{"formula": "Ti8BC7", "sg": "Fm-3m", "xc": "r2SCAN meta-GGA", "volume [Å³/atom]": 10.3}
{"formula": "Co3Cr4P6O24", "sg": "P-1", "xc": "r2SCAN+U", "net moment [μB/atom]": 0.00}
{"formula": "TiZr6Y17O36", "sg": "P1", "xc": "r2SCAN meta-GGA", "volume [Å³/atom]": 14.3}
{"formula": "ordered Y5Ge1.5Si1.5", "sg": "P-62m", "xc": "r2SCAN meta-GGA", "density [g/cm³]": 4.95, "energy above competing phases [meV/atom]": 0, "cohesive energy [eV/atom]": 5.03, "states at Fermi level [per eV per atom]": 0.50}
{"formula": "CaBa2As2", "sg": "Cmcm", "xc": "r2SCAN+rVV10", "net moment [μB/atom]": 0.00}
{"formula": "V2O5", "sg": "C2/m", "case": "Mn on V's site", "xc": "r2SCAN+rVV10, against HSE06's band edges", "defect's donor level, below the conduction-band bottom [eV]": 1.85, "defect's acceptor level, above the valence-band top [eV]": 2.34, "defect's deepest level, from the nearer band edge [eV]": 1.28, "peak of the defect's emission [eV]": 1.26, "defect's classical barrier to capture [eV]": 0.66}
{"formula": "Co2SiP4O14", "sg": "C2/c", "xc": "r2SCAN+U", "calculated least direct gap [eV]": 3.75}
{"formula": "RuCa3LiO6", "sg": "R-3c", "case": "(11-20) facet", "xc": "r2SCAN meta-GGA", "ionization energy [eV]": 3.77}
{"formula": "AlFe3Lu2", "sg": "R-3m", "case": "(21-31) facet", "xc": "r2SCAN meta-GGA", "surface energy [J/m2]": 1.78}
{"formula": "Ba3Rh4Zn4", "sg": "I-43m", "xc": "r2SCAN meta-GGA", "density [g/cm³]": 7.35, "energy above competing phases [meV/atom]": -26, "cohesive energy [eV/atom]": 3.47, "states at Fermi level [per eV per atom]": 0.07}
{"formula": "tetragonal copper(II) chromite", "sg": "I4_1/amd", "case": "ion: O, by: vacancy, directions: 1", "xc": "a search for hops corrected in HSE06 (with a learned potential, which alone relaxed some or all structures)", "migration barrier for O by vacancies along the easiest path, by HSE06 [eV]": 1.52}
{"formula": "Ta2Zn3O8", "sg": "C2/c", "xc": "HSE06 hybrid DFT", "calculated least direct gap [eV]": 5.52, "calculated band gap with spin-orbit coupling [eV]": 5.51, "experimental value": "band gap = 4.5 eV (powder, UV-Vis diffuse reflectance)"}
{"formula": "GaCuCa2", "sg": "P2_1/m", "xc": "GGA-PBEsol", "density [g/cm³]": 3.63, "energy above competing phases [meV/atom]": 37, "states at Fermi level [per eV per atom]": 0.63}
{"formula": "indium vanadate-I", "xc": "HSE06 hybrid DFT", "calculated least direct gap [eV]": 4.68}
{"formula": "zinc indium selenide", "sg": "I-4", "case": "(100) facet", "xc": "r2SCAN+rVV10", "ionization energy [eV]": 6.08}
{"formula": "Au15Ag40Mo", "sg": "P1", "xc": "r2SCAN meta-GGA", "largest atomic moment [μB]": 2.68, "magnetisation [T]": 0.00, "size of the spin polarisation at Fermi level [%]": 0.00, "lead of parallel spins over the best other order [meV per magnetic atom]": -7}
{"formula": "ordered CuIn0.125Ga0.875O2", "sg": "P1", "case": "(-111) facet", "xc": "r2SCAN meta-GGA", "remark": "may be polar", "surface energy [J/m2]": 0.81}
{"formula": "ordered AgGa0.875Al0.125TeS", "sg": "P1", "xc": "HSEsol", "calculated band gap [eV]": 1.65}
{"formula": "TaSr3O6", "sg": "P2_1/c", "xc": "HSE06 hybrid DFT", "calculated least direct gap [eV]": 0.33}
{"formula": "Pd7Ti3", "sg": "C2/m", "xc": "r2SCAN meta-GGA", "remark": "the magnetic order is undecided", "largest atomic moment [μB]": 0.34, "magnetisation [T]": 0.00, "size of the spin polarisation at Fermi level [%]": 0.00, "lead of parallel spins over the best other order [meV per magnetic atom]": 0.0}
{"formula": "NbZrSe4", "sg": "P2/m", "xc": "r2SCAN+rVV10", "net moment [μB/atom]": 0.00}
{"formula": "Nb4Hf4C3N", "sg": "Pm", "case": "ISPIN = 1", "xc": "r2SCAN meta-GGA", "energy of formation [eV/atom]": -0.78}
{"formula": "Ge3As2Se6", "sg": "R-3m", "case": "(0001) facet", "xc": "band alignment in G0W0 (on r2SCAN's bands)", "remark": "the crystal distorts in a learned potential", "ionisation energy by G0W0 [eV]": 5.20, "electron affinity by G0W0 at the most stable face [eV]": 4.68}
{"formula": "YCsGeS4", "sg": "P2_1", "xc": "r2SCAN meta-GGA", "volume [Å³/atom]": 28.0}
{"formula": "ordered Mg0.75Cd0.25S", "sg": "Pm-3m", "xc": "HSE06 hybrid DFT", "calculated band gap [eV]": 1.54}
{"formula": "GaNb5Sb2", "sg": "I4/mcm", "xc": "r2SCAN meta-GGA", "volume [Å³/atom]": 18.3}
{"formula": "W3NiB3", "sg": "Cmcm", "xc": "RPBE", "adsorption energy of H by RPBE [eV]": -0.76, "adsorption energy of OH by RPBE [eV]": -0.948, "adsorption energy of H less that of OH by RPBE [eV]": 0.19}
{"formula": "PbLa3O", "sg": "Pm-3m", "xc": "r2SCAN+rVV10", "volume [Å³/atom]": 25.9}
{"formula": "TiLaSbO6", "sg": "P312", "case": "(10-11) facet", "xc": "r2SCAN meta-GGA", "surface energy [J/m2]": 0.98}
{"formula": "Bi3SbSe6", "sg": "P21/m", "case": "(10-2) surface", "xc": "r2SCAN+rVV10", "ionization energy [eV]": 5.38}
{"formula": "K2HgGeTe4", "sg": "I-42m", "xc": "QSGW with the vertex", "band gap by QSGW with the vertex [eV]": 1.47, "least direct gap by QSGW with the vertex [eV]": 1.59}
{"formula": "K6OTe2", "sg": "Fm-3m", "xc": "a learned potential, on slabs that it relaxed and DFT didn't", "mean surface energy of the equilibrium shape, from slabs that a learned potential relaxed and DFT didn't [J/m²]": 0.20, "share of the equilibrium shape on its main form of face, from slabs that a learned potential relaxed and DFT didn't [%]": 97, "flatness of the equilibrium shape, from slabs that a learned potential relaxed and DFT didn't": 1, "elongation of the equilibrium shape, from slabs that a learned potential relaxed and DFT didn't": 1, "sphericity of the equilibrium shape, from slabs that a learned potential relaxed and DFT didn't": 0.858}